DFT results

YNi2O6 (P-31m) by PET-OMat-S (machine-learned potential) → volume 11.1 Å³ per atom
Hf$_{6}$GeAs$_{2}$ (P3, no. 143) by PBEsol → volume 18.7 Å³ per atom
BaSr$_{2}$CaTe$_{4}$ (P2/m, no. 10) by WC → volume 36.2 Å³ per atom
BaAu2SiS3Se (C2), C2 order with 50% unlike pairs by PET-OMat-S (machine-learned potential) → volume 26.3 Å³ per atom
Ba$_{5}$AuZn$_{4}$ (P4/mmm, no. 123) by WC → volume 29.8 Å³ per atom
C$_{2}$H$_{2}$N$_{2}$S$_{2}$ (Pbca, no. 61), at p = 1.5 GPa by CHGNet 0.3.0+D3(BJ) (machine-learned potential) (remark: doubtful: it relaxed to a cell whose proportions differ from the given one's by over 8%) → volume 11.2 Å³ per atom [expt.: C2H2N2S2 (Pbca) at ambient pressure: volume = 14.53 Å³/atom (296 K, diffraction)]
GdCoPb$_{5}$ (P4/mmm, no. 123) by HSE06 → volume 27.4 Å³ per atom
Ti$_{3}$Cu$_{4}$ (I4/mmm, no. 139), -0.8% [001] uniaxial strain by PBEsol → volume 13.4 Å³ per atom [expt.: unstrained Ti3Cu4 (I4/mmm): volume = 13.86 Å³/atom (diffraction)]